First-principles data

Calculations on Hg2Cd4S3Se3 (space group No. 25) with HSE06 yield a theoretical widest gap in the density of states around EF of 1.107 eV and a theoretical E_gap (HOMO-LUMO) of 1.107 eV.
Calculations on Li substituting for Ta in Ba2BiTaO6 (space group R-3) (1 in 4) with HSE06 yield a theoretical widest gap in the density of states around EF of 2.044 eV and a theoretical E_gap (HOMO-LUMO) of 0.000 eV. In experiments on Ba2BiTaO6 (R-3), the band gap is 3.2 eV (film, 40 nm, optical absorption).
Calculations on Si-site Se in wurtzite-stannite CdCu2SiS4 (1 in every 4 substituted) with r2SCAN yield a theoretical widest gap in the density of states around EF of 1.052 eV and a theoretical E_gap (HOMO-LUMO) of 1.052 eV. In experiments on undoped CdCu2SiS4 (wurtz-stannite, Pmn21), the band gap is 2.45 eV (300 K, indirect).
With HSE06, we obtain for a neutral Se vacancy (site 2 of 3) in a sheet of SnHfSSe3 (24-atom simulation cell) a theoretical widest gap in the density of states around EF of 1.467 eV and a theoretical E_gap (HOMO-LUMO) of 1.467 eV.
Calculations on Ba-site Cs in TaLaBa2O6 (space group No. 148) (x_Cs = 25%) with HSE06 (remark: doubtful: the cell isn't fully relaxed) yield a theoretical widest gap in the density of states around EF of 4.763 eV, a theoretical E_gap (HOMO-LUMO) of 0.000 eV, a net magnetic moment of the simulation cell (spin only) of 1 μ_B and a highest spin magnetic moment among all atomic sites of 0.287 μ_B.
With evGW0@PBEsol, we obtain for Si a theoretical widest gap in the density of states around EF of 0.933 eV and a theoretical E_gap (HOMO-LUMO) of 0.933 eV. Experiment gives it a band gap of 1.12 eV (cubic, 298 K).
Calculations on neutral interstitial I in I (space group No. 13) (32-atom simulation cell) with HSE06+D3(BJ) yield a theoretical widest gap in the density of states around EF of 0.594 eV and a highest spin magnetic moment among all atomic sites of 0.205 μ_B. In the lab, undoped I (phase not stated) shows a band gap of 1.3 eV (approximate).
With r2SCAN+rVV10, we obtain for argutite (GeO2) a theoretical widest gap in the density of states around EF of 2.483 eV and a theoretical E_gap (HOMO-LUMO) of 2.483 eV. As measured, it has an optical gap of 5.35 eV (rutile, direct-allowed transition).
With v2-sregTM, we obtain for Te-site Sb (next to 3 Pb and 3 Sn) in SnPb3Te4 (space group No. 166) (1 in every 16 substituted) (remark: doubtful: the cells may differ in a second way, such as a distortion that only some of them made, so their differences needn't come from the stated change) a theoretical widest gap in the density of states around EF of 0.553 eV and a theoretical E_gap (HOMO-LUMO) of 0.000 eV.
Calculations on a neutral Sr antisite on the Li site in SnSrLi2Se4 (space group No. 121) (32-atom simulation cell) with r2SCAN yield a theoretical widest gap in the density of states around EF of 1.988 eV and a theoretical E_gap (HOMO-LUMO) of 0.000 eV.
With HSE06, we obtain for Sb substituting for As in InGa3P3As (space group R3m) (1 in 4) a theoretical widest gap in the density of states around EF of 0.673 eV and a theoretical E_gap (HOMO-LUMO) of 0.673 eV.
With r2SCAN, we obtain for Bi substituting for S in InS (space group Pnnm) (1 in 16) a theoretical widest gap in the density of states around EF of 0.897 eV and a theoretical E_gap (HOMO-LUMO) of 0.000 eV. In the lab, undoped InS (orthorhombic, Pnnm) shows a band gap of 2.11 eV (single crystal, 10 K, optical absorption).
With PBEsol+D3(BJ), we obtain for Sb substituting for Po in La2S2Po (space group P-3m1) (1 in 6) a theoretical widest gap in the density of states around EF of 1.108 eV and a theoretical E_gap (HOMO-LUMO) of 0.000 eV.
Calculations on In5P3Sb2 (space group No. 5) with HSE06 yield a theoretical widest gap in the density of states around EF of 0.854 eV and a theoretical E_gap (HOMO-LUMO) of 0.854 eV.
Calculations on a neutral Mg vacancy (site 2 of 3) in CdMgS2 (space group No. 156) (48-atom simulation cell) with BEEF-vdW yield a theoretical widest gap in the density of states around EF of 1.988 eV and a theoretical E_gap (HOMO-LUMO) of 0.000 eV.
With vdW-DF2, we obtain for O-site As (site 2 of 2) in kotoite-type Mn3B2O6 (1 in every 24 substituted) (remark: not the ground state; doubtful) a theoretical widest gap in the density of states around EF of 0.362 eV.
With DSH, we obtain for Sn substituting for W in WO3 (space group P-421m) (1 in 8) (remark: doubtful: the cells may differ in a second way, such as a distortion that only some of them made, so their differences needn't come from the stated change) a theoretical widest gap in the density of states around EF of 1.956 eV. Experimentally, WO3 (P21/c) has a band gap of 2.8 eV (n-type).
With N12-SX, we obtain for Y-site Zr in YS2 (space group No. 12) (1 in every 8 substituted) a theoretical widest gap in the density of states around EF of 2.002 eV, a theoretical E_gap (HOMO-LUMO) of 0.481 eV, a net magnetic moment of the simulation cell (spin only) of 0.994 μ_B and a highest spin magnetic moment among all atomic sites of 0.495 μ_B.
With HSE06, we obtain for PtSn4Se10 (space group No. 164) a theoretical widest gap in the density of states around EF of 0.483 eV and a theoretical E_gap (HOMO-LUMO) of 0.483 eV.
Calculations on a neutral Sb vacancy in ScSbO4 (space group No. 109) (24-atom simulation cell) with HSE06 (remark: doubtful) yield a theoretical widest gap in the density of states around EF of 1.582 eV.
With r2SCAN+rVV10, we obtain for a neutral S vacancy in WSeS (space group P-6m2) (24-atom cell) a theoretical widest gap in the density of states around EF of 0.332 eV and a theoretical E_gap (HOMO-LUMO) of 0.332 eV. Experimentally, WSeS (P3m1) has an optical gap of 1.89 eV (film, 1 layer, 4 K, reflectance contrast and photoluminescence).
Calculations on alpha-PbO2-type SnO2 (space group Pbcn) with DD-r2SCANH yield a theoretical widest gap in the density of states around EF of 4.226 eV and a theoretical E_gap (HOMO-LUMO) of 4.226 eV. As measured, SnO2 (Pbcn) has a band gap of 3.74 eV (film, optical transmission).
With optB86b-vdW, we obtain for a neutral Cd vacancy in Zn2CdSe2Te (space group No. 156) (24-atom simulation cell) a theoretical widest gap in the density of states around EF of 0.829 eV and a theoretical E_gap (HOMO-LUMO) of 0.000 eV.
With HSE06, we obtain for AgCaF4 (space group No. 15) a theoretical widest gap in the density of states around EF of 4.554 eV and a theoretical E_gap (HOMO-LUMO) of 0.000 eV.
Calculations on Cu2SnS2Se (space group Cm) with HSE06 yield a theoretical widest gap in the density of states around EF of 0.596 eV and a theoretical E_gap (HOMO-LUMO) of 0.596 eV.
Calculations on a two-dimensional structure of ScTeI with HSE06 yield a theoretical widest gap in the density of states around EF of 1.665 eV and a theoretical E_gap (HOMO-LUMO) of 1.665 eV.
With HISS, we obtain for GaIn6P4As3 (space group No. 8) a theoretical widest gap in the density of states around EF of 1.103 eV and a theoretical E_gap (HOMO-LUMO) of 1.103 eV.
Calculations on AlGa5P5Sb (space group No. 25) with LDA yield a theoretical widest gap in the density of states around EF of 0.671 eV and a theoretical E_gap (HOMO-LUMO) of 0.671 eV.
Calculations on Cu2CdGeS2Te2 (space group Fmm2) with HSE06 yield a theoretical widest gap in the density of states around EF of 0.768 eV and a theoretical E_gap (HOMO-LUMO) of 0.768 eV.
With DD-r2SCANH, we obtain for PNO (space group No. 9) a theoretical widest gap in the density of states around EF of 8.603 eV and a theoretical E_gap (HOMO-LUMO) of 8.603 eV.
Calculations on neutral interstitial O in CdCaI4 (space group No. 12) (36-atom simulation cell) with HSE06+SOC yield a theoretical widest gap in the density of states around EF of 2.806 eV and a theoretical E_gap (HOMO-LUMO) of 2.806 eV.
Calculations on N substituting for O in La2Cd2PSbO2 (space group P4mm) (1 in 8) with PBEsol yield a theoretical widest gap in the density of states around EF of 0.842 eV and a theoretical E_gap (HOMO-LUMO) of 0.000 eV.